crystal, symmetry, system, theory, remark, result, measured
NiCuAl, Imma, -, HSEsol, -, calculated band gap 0.00 eV, -
CoNi2Li, P4/mmm, at the lattice parameters of CoNi2Zn, PBEsol+SOC, -, "density of states within about 0.2 eV of the Fermi level 0.795 states/eV per atom; largest spin moment on one atom 1.636 μB; largest orbital moment on one atom, in size 0.075 μB", -
Ti2RuNiBi2, I-42d, (001)-plane biaxial strain: +1.6%, HSE06 hybrid DFT, -, "calculated smallest direct gap 0.802 eV; hole mass (harmonic mean over directions) 0.560 m_e; energy relative to the unstrained cell 6.830 meV/atom; mean in-plane stress, positive in tension 3.529 GPa", -
Fe6IrPtAl8, I4/mmm, -, TPSS, -, calculated band gap 0.00 eV, -
AgHg2InSe4, C2, -, HSE06 hybrid DFT, doubtful: it includes the strain energy of another functional's geometry, energy relative to the I-42m order 3.234 meV/atom, -
Sb4Se3, R-3m, -, MS0, doubtful: it includes the strain energy of another functional's geometry, formation energy -0.12 eV per atom, -
InTaO4 (indium tantalate), Cmcm, (001)-plane biaxial strain: -0.8%, HSE06 hybrid DFT, -, "calculated smallest direct gap 5.044 eV; hole mass (harmonic mean over directions) 1.379 m_e; energy relative to the unstrained cell 1.068 meV/atom; mean in-plane stress, positive in tension -1.414 GPa", -
Ti2OF5, Imm2, -, BEEF-vdW, -, formation energy -3.42 eV per atom, -
SnTe2 (tin ditelluride), Pa-3, (111)-plane biaxial strain: -1.5%, r2SCAN meta-GGA, -, "energy relative to the unstrained cell 0.971 meV/atom; mean in-plane stress, positive in tension -0.284 GPa", -
SrCuO6I, P-31c, -, r2SCAN meta-GGA, -, lattice constant a 5.145 Å; lattice constant c 10.75 Å; density 5.043 g/cm³; mean distance to the nearest neighbour 1.964 Å; shortest distance from Sr to its first shell of neighbours 2.535 Å; longest distance from Sr to its first shell of neighbours 2.535 Å, -
YBO2Se, Cmc21, +2.4% [010] uniaxial strain, HSE06 hybrid DFT, -, lattice constant a 5.598 Å; lattice constant b 16.96 Å; lattice constant c 4.158 Å; density 3.545 g/cm³; mean distance to the nearest neighbour 1.826 Å; shortest distance from O to its first shell of neighbours 1.323 Å, "YBO2Se (Cmc21): a = 5.662, b = 16.586 Å (on the paper's own axes)"
BaAgPTe4, I-4, -, r2SCAN meta-GGA, -, volume 39.7 Å³ per atom, -
FePt2Ni, Pmmm, -, GGA-PBEsol, -, lattice constant a 2.676 Å; lattice constant b 3.639 Å; lattice constant c 5.385 Å; density 15.98 g/cm³; mean distance to the nearest neighbour 2.627 Å, "FePt2Ni (ferronickelplatinum, P4/mmm): density = 15.39 g/cm³ (calculated from X-ray cell)"
Ca4HfPtO8, P2/m, (010)-plane biaxial strain: -1.5%, HSE06 hybrid DFT, -, calculated smallest direct gap 3.110 eV; median energy of the optical transitions 10.21 eV, -
Ba2IrC6, Fm-3m, -, MS-PBEl, -, density of states within about 0.2 eV of the Fermi level 0.902 states/eV per atom, -
GaGeSb, P-3m1, -, GGA-PBEsol, -, formation energy -0.02 eV per atom, -